First-principles data

Calculations on LiLa2AuO2Te2 (space group P-4m2) with SevenNet-0 (machine-learned potential) (remark: without LO-TO splitting) yield an ω_max(Γ) of 387 cm^-1.
With TM, we obtain for Y2AgAuTe (space group P-6m2) (at 3 GPa) an atomic volume of 24.9 Å³ per atom.
Calculations on NbRhPtAg (space group I-4m2) with PBEsol yield an elastic modulus C13 of 199.5 GPa, an elastic modulus C33 of 349.3 GPa, an elastic modulus C44 of 127.1 GPa, a direction-averaged Drude plasma frequency of 4.935 eV, an ω_p (basal plane) of 4.525 eV and a c-axis unscreened plasma energy of 5.666 eV.
In the lab, unstrained Pt2Si (I4/mmm) shows a volume of 15.49 Å³/atom (diffraction). With HSE06, we obtain for alpha-Pt2Si ((100)-plane biaxial strain: +1.2%) an atomic volume of 15.5 Å³ per atom.
With r2SCAN, we obtain for Al3BP3Sb (space group P3m1) an electronic DOS in a window of about ±0.2 eV centered on the Fermi energy of 0.131 states/eV per atom.
Calculations on Ca2Ag3La (space group P4/mmm) with SevenNet-0 (machine-learned potential) yield a G_VRH of 13.94 GPa, a Young's modulus E in the Hill approximation of 37.44 GPa, an elastic modulus C11 of 54.40 GPa, an elastic modulus C12 of 31.66 GPa, an elastic modulus C13 of 31.76 GPa and an elastic modulus C33 of 59.04 GPa.
Calculations on Al3BP3As (space group Pmm2) ((001)-plane biaxial strain: -0.5%) with PBEsol (remark: without LO-TO splitting) yield an ω_max(Γ) of 645 cm^-1.
Calculations on Sr2AgAs (space group R-3m) (keeping the Sr2AgP lattice) with TM yield a calculated band gap of 0.22 eV.